BaZnSn (space group P6₃/mmc)
functional: DFT (PBEsol)
V/N: 30.4 Å³/atom
experiment: volume 31.37 Å³/atom (diffraction)

CoPd (space group P-3m1), (10-10) surface plane, 4.6 Å thick
functional: DFT (r2SCAN)
net magnetization: 1.13 μ_B/atom

Au₄In₃Sb (space group I4/mmm), neutral Au vacancy (V_Au) (next to 4 In and 2 Sb), periodic cell with 32 atoms
functional: HSEsol
remark: doubtful
density of states within about 0.4 eV of the Fermi energy: 0.307 states/eV per atom

AuCuInSn3 (space group P3m1), Ga substituting for Sn (site 4 of 6), 1 in 18
functional: r²SCAN+SOC
remark: doubtful: it includes the strain energy of another functional's geometry
ΔE_sub: -0.10 eV

MoPt6Pd (space group P4/mmm), neutral Pd-on-Mo antisite, 32-atom cell, from the pure elements
functional: hybrid DFT (HSE06)
remark: doubtful: it includes the strain energy of another functional's geometry
energy of formation: 1.09 eV

BaPt₂In (space group P6₃/mmc), (11-20) surface plane, 11.6 Å thick
functional: hybrid DFT (HSE06)
remark: doubtful: it includes the strain energy of another functional's geometry
specific surface energy: 0.85 J/m2

Ca₄PbTe₅ (space group I4/mmm), (100) surface plane, 9.0 Å thick
functional: r²SCAN+rVV10
specific surface energy: 0.69 J/m2

V₆AlSn (space group Pm-3)
functional: HISS
density of states within about 0.4 eV of the Fermi energy: 0.434 states/eV per atom
near-EF spin polarization: -24.89 %
largest single-site spin moment (m_max): 0.376 μB
mixing energy relative to V₃Sn and V₃Al in the Pm-3n structure: 7.045 meV per atom

Cu₂SnCl₆ (space group R-3)
functional: vdW-DF-cx
V/N: 22.3 Å³/atom

Ti₆RuSi₁₁ (space group P1), short dopant–dopant distance
functional: DFT (r2SCAN)
remark: doubtful
E(pair) − E(isolated defects): -0.375 eV

LaTiGe (space group P4/nmm), (100) surface, 4.1 Å film
functional: PBEsol+SOC
density of states within about 0.2 eV of the Fermi energy: 0.947 states/eV per atom
largest single-site spin moment (m_max): 0.718 μB
maximum absolute site-resolved orbital moment m_orb: 0.015 μB

ZrTi2TaGe2 (space group P4mm), neutral Ta vacancy, 24-atom cell, from the pure elements
functional: r²SCAN+SOC
energy of formation: 2.76 eV

Hg₈SeTe₇ (space group P-42m), substitutional Bi on the Te site (Bi_Te) (site 2 of 4), substituted fraction x = 1/14
functional: PET-OMAD-S (machine-learned potential)
ΔE_sub: 1.03 eV

Ti₂CuAl (space group P2₁/m), (001) surface plane, 22.5 Å thick
functional: DFT (r2SCAN)
mean distance to the closest neighbouring atom: 2.626 Å
height difference between the highest and lowest nuclei in the film: 20.47 Å
shortest interatomic distance: 2.512 Å

MgCd₅SeTe₅ (space group Pm), substitutional Br on the Se site (Br_Se), substituted fraction x = 1/4
functional: hybrid DFT (HSE06)
computed largest gap near EF: 1.438 eV
computed electronic gap between occupied and empty levels: 0.000 eV

Ti₅C₄O (space group R-3m), substitutional P on the C site (P_C) (site 1 of 2), substituted fraction x = 1/16
functional: hybrid DFT (HSE06)
ΔE_sub: 1.60 eV